TlAgSr2O4 (Cmmm)
functional: r2SCAN
atomic volume: 15.7 Å³ per atom

Li3NiFe2O6 (P-1)
functional: r2SCAN+U
atomic volume: 8.9 Å³ per atom

BaAlPa2N5 (Immm)
functional: r2SCAN
atomic volume: 14.2 Å³ per atom

TaO2Cl (tantalum dioxide chloride) (Imm2)
functional: r2SCAN+rVV10
atomic volume: 16.8 Å³ per atom

SbOF (P21/c)
functional: PBE
atomic volume: 18.1 Å³ per atom
measured: SbOF (Pnma): volume 16.62 Å³/atom (diffraction)

KF3 (Im-3), NM calculation
functional: PBE
atomic volume: 22.4 Å³ per atom

KLiSe (P4/nmm)
functional: r2SCAN
atomic volume: 24.4 Å³ per atom
measured: volume 24.62 Å³/atom (diffraction)

Fe3Co4Si (Im-3m)
functional: r2SCAN
atomic volume: 11.2 Å³ per atom

Hf2Ti3Al (P-6m2)
functional: r2SCAN
atomic volume: 18.8 Å³ per atom

K2CuBi (Cmcm)
functional: HSEsol
atomic volume: 33.3 Å³ per atom

Au3Cl3F4 (P-1)
functional: r2SCAN+rVV10
atomic volume: 20.8 Å³ per atom

SrCuO2Br (Cmcm)
functional: r2SCAN+rVV10
atomic volume: 18.8 Å³ per atom